Simulation summary

At the r2SCAN level, KZn₄P₃ (space group R3̄m, #166) shows a m*_DOS,e of 2.39 m_0, a lightest principal electron mass of 0.25 m_0, an effective electron mass m_n* in the direction of largest mass of 2.39 m_0, an energy of the next band above the CBM at the same k-point, relative to the CBM of 0.85 eV, a valence-band DOS effective mass of 1.11 m_0 and a lowest hole effective mass in any crystal direction of 0.36 m_0.

At the r2SCAN level, demicheleite-(Cl) (bismuth sulfochloride) (space group Pnma, #62) shows a m*_DOS,e of 1.14 m_0, a r2SCAN electron effective mass m_n* (minimum over directions) of 0.32 m_0, an effective electron mass m_n* in the direction of largest mass of 1.80 m_0, an energy of the next band above the CBM at the same k-point, relative to the CBM of 0.47 eV, a valence-band DOS effective mass of 1.56 m_0 and a lowest hole effective mass in any crystal direction of 0.53 m_0.

According to r²SCAN+rVV10, Cs2PbI2Br2 (space group I4/mmm) has a m*_DOS,e of 0.74 m_0, a lightest principal electron mass of 0.23 m_0, an effective electron mass m_n* in the direction of largest mass of 3.27 m_0, an energy of the next band above the CBM at the same k-point, relative to the CBM of 0.11 eV, a valence-band DOS effective mass of 1.03 m_0 and a lowest hole effective mass in any crystal direction of 0.26 m_0.

At the r2SCAN level, CaGa₂SiO₆ (space group P1̄, #2) shows a m*_DOS,e of 0.40 m_0, a lightest principal electron mass of 0.36 m_0, an effective electron mass m_n* in the direction of largest mass of 0.43 m_0, an energy of the next band above the CBM at the same k-point, relative to the CBM of 3.06 eV, a valence-band DOS effective mass of 5.62 m_0 and a lowest hole effective mass in any crystal direction of 2.64 m_0.

According to r²SCAN+rVV10, manganese phosphorus triselenide (MnPSe₃) (space group R3̄, #148) has a m*_DOS,e of 4.21 m_0, a lightest principal electron mass of 0.73 m_0, an energy of the next band above the CBM at the same k-point, relative to the CBM of 0.41 eV, a valence-band DOS effective mass of 7.34 m_0, a lowest hole effective mass in any crystal direction of 1.89 m_0 and an effective hole mass m_h* along the direction of largest mass of 3.86 m_0.

According to r²SCAN+rVV10, iodine trichloride (ICl₃) (space group P1̄, #2) has a m*_DOS,e of 2.88 m_0, a lightest principal electron mass of 0.46 m_0, an effective electron mass m_n* in the direction of largest mass of 9.22 m_0, an energy of the next band above the CBM at the same k-point, relative to the CBM of 0.58 eV, a valence-band DOS effective mass of 2.25 m_0 and a lowest hole effective mass in any crystal direction of 1.11 m_0.

At the r²SCAN+rVV10 level, CdI2-type germanium diiodide (space group P3̄m1, #164) shows a m*_DOS,e of 0.42 m_0, a lightest principal electron mass of 0.25 m_0, an effective electron mass m_n* in the direction of largest mass of 1.60 m_0, an energy of the next band above the CBM at the same k-point, relative to the CBM of 0.46 eV, a valence-band DOS effective mass of 5.01 m_0 and a lowest hole effective mass in any crystal direction of 1.02 m_0.

At the r²SCAN+rVV10 level, GePS (space group C2, #5) shows a m*_DOS,e of 1.46 m_0, a lightest principal electron mass of 0.67 m_0, an effective electron mass m_n* in the direction of largest mass of 1.45 m_0, an energy of the next band above the CBM at the same k-point, relative to the CBM of 0.87 eV, a valence-band DOS effective mass of 4.48 m_0 and a lowest hole effective mass in any crystal direction of 1.00 m_0.

At the r²SCAN+rVV10 level, YInTeSe (space group R3m) shows a m*_DOS,e of 2.35 m_0, a lightest principal electron mass of 0.53 m_0, an effective electron mass m_n* in the direction of largest mass of 2.36 m_0, an energy of the next band above the CBM at the same k-point, relative to the CBM of 0.41 eV, a valence-band DOS effective mass of 0.21 m_0 and a lowest hole effective mass in any crystal direction of 0.12 m_0.

According to r2SCAN, periclase (magnesium oxide) has a m*_DOS,e of 0.37 m_0, a lightest principal electron mass of 0.37 m_0, an effective electron mass m_n* in the direction of largest mass of 0.37 m_0, an energy of the next band above the CBM at the same k-point, relative to the CBM of 5.00 eV, a valence-band DOS effective mass of 5.04 m_0 and a lowest hole effective mass in any crystal direction of 2.25 m_0.

According to r2SCAN, LiZnBO₃ (space group C2/c, #15) has a m*_DOS,e of 0.52 m_0, a lightest principal electron mass of 0.46 m_0, an effective electron mass m_n* in the direction of largest mass of 0.57 m_0, an energy of the next band above the CBM at the same k-point, relative to the CBM of 1.77 eV, a valence-band DOS effective mass of 4.24 m_0 and a lowest hole effective mass in any crystal direction of 2.57 m_0.

According to r2SCAN, defect chalcopyrite CdIn2Te4 (space group I-4) has a m*_DOS,e of 0.13 m_0, a lightest principal electron mass of 0.12 m_0, an effective electron mass m_n* in the direction of largest mass of 0.20 m_0, an energy of the next band above the CBM at the same k-point, relative to the CBM of 0.60 eV, a valence-band DOS effective mass of 1.15 m_0 and a lowest hole effective mass in any crystal direction of 0.47 m_0. Measurements on it find an electron mass of 0.15 m_e (approximate, thermoelectric power).

According to r²SCAN+rVV10, vacancy-ordered double perovskite cesium tellurium iodide has a m*_DOS,e of 0.71 m_0, a lightest principal electron mass of 0.29 m_0, an effective electron mass m_n* in the direction of largest mass of 0.29 m_0, an energy of the next band above the CBM at the same k-point, relative to the CBM of 1.46 eV, a valence-band DOS effective mass of 8.13 m_0 and a lowest hole effective mass in any crystal direction of 1.32 m_0.

According to r2SCAN, Cu2MoSe4 (space group I-42m) has a m*_DOS,e of 3.96 m_0, a lightest principal electron mass of 1.38 m_0, an effective electron mass m_n* in the direction of largest mass of 14.57 m_0, an energy of the next band above the CBM at the same k-point, relative to the CBM of 0.03 eV, a valence-band DOS effective mass of 3.00 m_0 and a lowest hole effective mass in any crystal direction of 0.66 m_0.

According to r²SCAN+rVV10, Li₂SnSiS₄ (space group I4̄2m, #121) has a m*_DOS,e of 1.92 m_0, a lightest principal electron mass of 0.31 m_0, an effective electron mass m_n* in the direction of largest mass of 1.01 m_0, an energy of the next band above the CBM at the same k-point, relative to the CBM of 0.73 eV, a valence-band DOS effective mass of 3.28 m_0 and a lowest hole effective mass in any crystal direction of 0.47 m_0.

At the r2SCAN level, Sr₃PbS₄ (space group I4/mmm, #139) shows a m*_DOS,e of 0.60 m_0, a lightest principal electron mass of 0.20 m_0, an effective electron mass m_n* in the direction of largest mass of 2.26 m_0, an energy of the next band above the CBM at the same k-point, relative to the CBM of 0.13 eV, a valence-band DOS effective mass of 0.75 m_0 and a lowest hole effective mass in any crystal direction of 0.20 m_0.

According to r²SCAN+rVV10, Rb₂HfBr₆ (space group P6₃mc, #186) has a m*_DOS,e of 3.49 m_0, a lightest principal electron mass of 2.31 m_0, an effective electron mass m_n* in the direction of largest mass of 5.96 m_0, an energy of the next band above the CBM at the same k-point, relative to the CBM of 0.11 eV, a valence-band DOS effective mass of 3.25 m_0 and a lowest hole effective mass in any crystal direction of 1.95 m_0.

At the r2SCAN level, strontium zinc oxide (SrZnO₂) (space group Pnma, #62) shows a m*_DOS,e of 0.344 m_0, a lightest principal electron mass of 0.31 m_0, an effective electron mass m_n* in the direction of largest mass of 0.392 m_0, an energy of the next band above the CBM at the same k-point, relative to the CBM of 1.68 eV, a valence-band DOS effective mass of 7.079 m_0 and a lowest hole effective mass in any crystal direction of 0.841 m_0.

At the r2SCAN level, cadmium iodide (CdI₂) (space group P4₂/nmc, #137) shows a m*_DOS,e of 0.27 m_0, a lightest principal electron mass of 0.27 m_0, an effective electron mass m_n* in the direction of largest mass of 0.30 m_0, an energy of the next band above the CBM at the same k-point, relative to the CBM of 1.23 eV, a valence-band DOS effective mass of 3.42 m_0 and a lowest hole effective mass in any crystal direction of 1.33 m_0.

According to r²SCAN+D4, HfSb₂Se₅ (space group P3̄m1, #164) has a m*_DOS,e of 2.24 m_0, a closest approach in energy of the next band to the lowest conduction band in the vicinity of the CBM of 0.78 eV, a lightest principal electron mass of 0.45 m_0, an effective electron mass m_n* in the direction of largest mass of 3.79 m_0, an energy of the next band above the CBM at the same k-point, relative to the CBM of 0.87 eV and a valence-band DOS effective mass of 1.21 m_0.

According to r2SCAN, Lu₂In₄O₉ (space group P3̄c1, #165) has a m*_DOS,e of 0.28 m_0, a lightest principal electron mass of 0.28 m_0, an effective electron mass m_n* in the direction of largest mass of 0.31 m_0, an energy of the next band above the CBM at the same k-point, relative to the CBM of 1.10 eV, a valence-band DOS effective mass of 11.29 m_0 and a lowest hole effective mass in any crystal direction of 4.97 m_0.

According to r2SCAN, Pb₂InNb₃O₁₀ (space group Pmc2₁, #26) has a m*_DOS,e of 1.76 m_0, a lightest principal electron mass of 0.45 m_0, an energy of the next band above the CBM at the same k-point, relative to the CBM of 0.00 eV, a valence-band DOS effective mass of 4.56 m_0, a lowest hole effective mass in any crystal direction of 3.46 m_0 and a VB1–VB2 splitting at the VBM of 1.19 eV.

According to r²SCAN+rVV10, BaSn2SeI4 (space group I4/mcm) has a m*_DOS,e of 0.55 m_0, a lightest principal electron mass of 0.19 m_0, an effective electron mass m_n* in the direction of largest mass of 6.40 m_0, an energy of the next band above the CBM at the same k-point, relative to the CBM of 0.12 eV, a valence-band DOS effective mass of 3.31 m_0 and a lowest hole effective mass in any crystal direction of 0.31 m_0.

According to r2SCAN, perovskite samarium manganite has a m*_DOS,e of 3.07 m_0, a lightest principal electron mass of 0.54 m_0, an effective electron mass m_n* in the direction of largest mass of 6.95 m_0, an energy of the next band above the CBM at the same k-point, relative to the CBM of 0.96 eV, a valence-band DOS effective mass of 3.58 m_0 and a lowest hole effective mass in any crystal direction of 1.62 m_0.

According to r2SCAN, Ga₄Al₂O₉ (space group P3̄c1, #165) has a m*_DOS,e of 0.31 m_0, a lightest principal electron mass of 0.32 m_0, an effective electron mass m_n* in the direction of largest mass of 0.32 m_0, an energy of the next band above the CBM at the same k-point, relative to the CBM of 1.41 eV, a valence-band DOS effective mass of 7.62 m_0 and a lowest hole effective mass in any crystal direction of 2.14 m_0.

According to r²SCAN+rVV10, RbFeSe2 (space group C2/c) has a m*_DOS,e of 4.58 m_0, a lightest principal electron mass of 2.16 m_0, an effective electron mass m_n* in the direction of largest mass of 11.5 m_0, an energy of the next band above the CBM at the same k-point, relative to the CBM of 0.13 eV, a valence-band DOS effective mass of 1.75 m_0 and a lowest hole effective mass in any crystal direction of 0.63 m_0.

At the r²SCAN+rVV10 level, LiHg₂AsI₂ (space group I4̄2d, #122) shows a m*_DOS,e of 0.16 m_0, a lightest principal electron mass of 0.16 m_0, an effective electron mass m_n* in the direction of largest mass of 0.17 m_0, an energy of the next band above the CBM at the same k-point, relative to the CBM of 2.87 eV, a valence-band DOS effective mass of 2.61 m_0 and a lowest hole effective mass in any crystal direction of 1.20 m_0.

According to r²SCAN+rVV10, Cd2P2Se6 (space group R-3) has a m*_DOS,e of 0.28 m_0, a lightest principal electron mass of 0.16 m_0, an effective electron mass m_n* in the direction of largest mass of 0.90 m_0, an energy of the next band above the CBM at the same k-point, relative to the CBM of 0.90 eV, a valence-band DOS effective mass of 3.87 m_0 and a lowest hole effective mass in any crystal direction of 0.62 m_0.

According to r²SCAN+rVV10, Pb4OSe3 (space group Pmmn) has a m*_DOS,e of 0.66 m_0, a lightest principal electron mass of 0.15 m_0, an effective electron mass m_n* in the direction of largest mass of 8.48 m_0, an energy of the next band above the CBM at the same k-point, relative to the CBM of 0.22 eV, a valence-band DOS effective mass of 1.47 m_0 and a lowest hole effective mass in any crystal direction of 0.23 m_0.

At the r²SCAN+rVV10 level, Cs₂PdI₂Br₄ (space group I4/mmm, #139) shows a m*_DOS,e of 0.506 m_0, a lightest principal electron mass of 0.069 m_0, an effective electron mass m_n* in the direction of largest mass of 1.62 m_0, an energy of the next band above the CBM at the same k-point, relative to the CBM of 0.84 eV, a valence-band DOS effective mass of 4.23 m_0 and a lowest hole effective mass in any crystal direction of 1.077 m_0.

According to r²SCAN+rVV10, Sr₃BiBr₃ (space group Pm3̄m, #221) has a m*_DOS,e of 1.18 m_0, a lightest principal electron mass of 0.49 m_0, an effective electron mass m_n* in the direction of largest mass of 0.49 m_0, an energy of the next band above the CBM at the same k-point, relative to the CBM of 0.00 eV, a valence-band DOS effective mass of 0.92 m_0 and a lowest hole effective mass in any crystal direction of 0.45 m_0.

At the r²SCAN+D4 level, cadmium gallium selenide (CdGa₂Se₄) (space group R3̄m, #166) shows a m*_DOS,e of 0.13 m_0, a closest approach in energy of the next band to the lowest conduction band in the vicinity of the CBM of 0.76 eV, a lightest principal electron mass of 0.12 m_0, an effective electron mass m_n* in the direction of largest mass of 0.19 m_0, an energy of the next band above the CBM at the same k-point, relative to the CBM of 0.88 eV and a valence-band DOS effective mass of 7.95 m_0. Experimentally, CdGa2Se4 (I-4) has an electron mass of 0.14 m_e (single crystal, 13 K, analysis of measured exciton spectra).